First-principles data

PBEsol+D3 predicts that InGaAlAs3 (Cm) (uniaxial [001] strain of +1%, laterally clamped) has an average electron effective mass of 0.04 m0.
GFN1-xTB (tight binding) predicts that gamma-CuBr (I-4m2 symmetry prior to optimization) has a cell volume per atom of 24.5 A^3/atom. Measurements on CuBr (F-43m) find a volume of 23.03 Å³/atom (diffraction).
PET-OMat-S+D3(BJ) (machine-learned potential) predicts that Sr3SSe2 (P-6m2) has a shear modulus (VRH average) of 27.42 GPa, a VRH-averaged elastic modulus E of 68.46 GPa, a C11 of 75.78 GPa, a C12 of 30.02 GPa, a C13 of 25.50 GPa and a C33 of 95.82 GPa.
DFT-PBE gives Sn2Pb3Si3 (Pm) (P = 1.5 GPa) a unit-cell edge length a of 7.517 Å, a lattice parameter b of 3.926 Å, a lattice constant c of 8.320 Å, a crystal density of 6.380 g/cm³, an average nearest-neighbor distance of 2.571 Å and a distance from lead to the closest atom in its first coordination shell of 2.697 Å.
PET-MAD-S 1.6 (machine-learned potential) predicts that orthorhombic PtSi (Pnma) (P = 12 GPa) (remark: without LO-TO splitting) has a highest-frequency Γ mode without LO–TO splitting of 421 1/cm.
AM05 predicts that Mn6InGaC2 (P4/mmm) (+3% (001) biaxial strain) has a net magnetic moment μ of 1.22 μB/atom.
DFT-PBE gives RhCu3Al8 (C2) a cell volume per atom of 15.1 A^3/atom.
HSE06@PBE predicts that ordered Ge0.75Si0.25 (P-4m2) has a computed lowest direct band-gap energy E_dir of 1.198 eV.